Crystal & Symmetry & System & Theory & Remark & Result & measured \\
\hline
FeNiB$_2$ & #31 & (010) surface plane, film 10.1 angstroms in thickness & PBE & doubtful: it includes the strain energy of another functional's geometry & surface formation energy 2.67 J m⁻² & - \\
SnSTe & #156 & isolated sheet, N = 3 layers & rev-vdW-DF2 & - & calculated electronic band gap 0.00 eV & - \\
ordered AgMg$_{1.5}$Zn$_{0.5}$ & #194 & - & PBEsol & doubtful: the cell and its end members may not have kept one structure & AgZn$_2$–AgMg$_2$ mixing energy (P63/mmc endmembers as reference) -62.27 meV per atom & - \\
half-Heusler TiNiSn & - & $\mathrm{V_{Ti}}$[0] center, 24-atom host supercell & PBEsol & - & average outward breathing displacement of the defect's nearest neighbours 0.053 angstrom; largest displacement of a host atom 0.053 angstrom & - \\
tetragonal perovskite PbTiO$_3$ & - & $\mathrm{V_{Ti}}$[0] center, 30-atom cell, μ$_i$ = μ$_i$(pure element) & LDA & doubtful: it includes the strain energy of another functional's geometry & formation energy 12.22 eV & - \\
In$_2$O$_3$ & #152 & (0001) surface plane, film 9.8 angstroms in thickness & MACE-MPA-0 (machine-learned potential) & - & surface formation energy 1.25 J m⁻² & - \\
L12 CuPt$_3$ & - & $\mathrm{V_{Cu}}$[0] center, 32-atom cell, Pt-rich growth conditions & SevenNet-0 (machine-learned potential) & - & formation energy 0.92 eV & - \\
Ti$_4$CN$_3$ & #12 & (010) surface plane, film 7.5 angstroms in thickness & r²SCAN & - & electronic density of states near the Fermi level (within about 0.2 eV) 0.390 states/eV per atom & - \\
omega-phase Ti & - & (0001) surface plane, film 10.3 angstroms in thickness & PBE & doubtful: it includes the strain energy of another functional's geometry & surface formation energy 2.51 J m⁻² & Ti (phase not stated): mean surface energy = 1.69 J/m² (at the melting point) \\
IrPd & #166 & (11-20) surface plane, film 9.5 angstroms in thickness & r²SCAN & doubtful: it includes the strain energy of another functional's geometry & surface formation energy 2.38 J m⁻² & - \\
SiSe$_2$ & #72 & - & PET-OMAD-S+D3(BJ) (machine-learned potential) & - & ΔH$_f$ -0.35 eV/atom & formation enthalpy = -180 kJ/mol, or -0.61 eV/atom (298 K, thermochemical tables) \\
Ag & - & (001) slab, ~10 Å thick, outermost Ag replaced by Au & PBE & - & electronic density of states near the Fermi level (within about 0.2 eV) 0.278 states/eV per atom & - \\